First-principles data

r2SCAN, at 300 K with vibrations run on HgPt3O6 (space group Cmmm) finished: volume at 300 K with vibrations by r2SCAN = 12.04 Å³ per atom
r2SCAN+rVV10, at 300 K with vibrations run on cubic CaTh3N4 (space group Pm-3m) finished: volume at 300 K with vibrations by r2SCAN = 16.81 Å³ per atom
r2SCAN+rVV10, at 300 K with vibrations run on trigonal CaCd2As2 (space group P-3m1) finished: volume at 300 K with vibrations by r2SCAN = 24.16 Å³ per atom [observed: volume 23.99 Å³/atom (diffraction)]
r2SCAN, at 300 K with vibrations run on orthorhombic Y2GeP (space group Cmcm) finished: volume at 300 K with vibrations by r2SCAN = 23.22 Å³ per atom
r2SCAN, at 300 K with vibrations run on monoclinic rhenium dinitride (space group P21/c) finished: volume at 300 K with vibrations by r2SCAN = 9.01 Å³ per atom
r2SCAN+rVV10, at 300 K with vibrations run on tetragonal magnesium thioaluminate (space group I-4) finished: volume at 300 K with vibrations by r2SCAN = 21.99 Å³ per atom [observed: MgAl2S4 (Pnma): volume 19.10 Å³/atom (diffraction)]
r2SCAN, at 300 K with vibrations run on zircon-type NbBO4 finished: volume at 300 K with vibrations by r2SCAN = 8.95 Å³ per atom [observed: volume 8.81 Å³/atom (diffraction)]
r2SCAN, at 300 K with vibrations run on La6MoO12 (space group R-3) finished: volume at 300 K with vibrations by r2SCAN = 16.18 Å³ per atom